Calculated properties

According to r²SCAN, Zr3Mo3C4 (C2) has an energy of formation of -0.45 eV/atom.
According to GFN1-xTB (tight binding), Al$_{3}$P$_{2}$As (I$\bar{4}$m2, No. 119) ((001)-plane biaxial strain: +1%) has an energy relative to the unstrained cell of 1.250 meV/atom and a mean in-plane stress, positive in tension of 0.915 GPa.
According to r²SCAN, SrPbSn2O6 (R3) (-0.8% uniaxial strain along [0001]) has a mean transverse strain of 0.178 %.
According to r²SCAN, K2NiF4-type calcium orthosilicate (+2.4% strain applied along the [110] axis) has a lattice constant a of 3.610 Å, a lattice constant c of 11.54 Å, a density of 3.804 g/cm³, a mean distance to the nearest neighbour of 1.940 Å, a shortest distance from O to its first shell of neighbours of 1.791 Å and a longest distance from O to its first shell of neighbours of 1.805 Å. As measured, unstrained Ca2SiO4 (I4/mmm) has a = 3.564, c = 11.66 Å (powder). As measured, unstrained Ca2SiO4 (β (larnite), P21/c) has a density of 3.38 g/cm³.
According to GGA-PBEsol, TlHfS$_{2}$Cl (P2$_{1}$/m, No. 11) (-1.5% strain applied along the [010] axis) (remark: without LO-TO splitting) has a top optical phonon of 331 cm-1.
According to BEEF-vdW, Li$_{2}$IrIn (F$\bar{4}$3m, No. 216) has a volume of 15.9 Å³/atom. In the lab, Li2IrIn (Fm-3m) shows a volume of 17.01 Å³/atom (diffraction).
According to PET-OMAD-S (machine-learned potential), ScGe$_{2}$NbO$_{6}$ (Amm2, No. 38) (remark: without LO-TO splitting) has a top optical phonon of 729 cm-1.
According to r²SCAN, Ba$_{2}$Br$_{5}$ (Ibam, No. 72) ((001)-plane biaxial strain: -1.5%) has a volume of 32.4 Å³/atom.